Computed values

the copper cadmium zinc oxide CuCdZn4O6 in R3, no. 146 was studied in LDA, where its volume equals 11.9 Å³ per atom. ordered InGa0.5Al0.5O3 in R3, no. 146 (+3% strain applied along the [11-20] axis) was studied in MACE-MPA-0+D3(BJ) (machine-learned potential), where its volume equals 10.9 Å³ per atom. Within PET-OMAD-S (machine-learned potential), BaMgC2O6 in R-3c is found to have a volume of 12.2 Å³ per atom. Measurements on BaMgC2O6 (R32) find a volume of 12.19 Å³/atom (diffraction). Within PBEsol, D022 TaNi3 in I4/mmm (at 6 GPa) is found to have a volume of 11.7 Å³ per atom. Measurements on TaNi3 (I4/mmm) at ambient pressure find a volume of 12.26 Å³/atom (diffraction).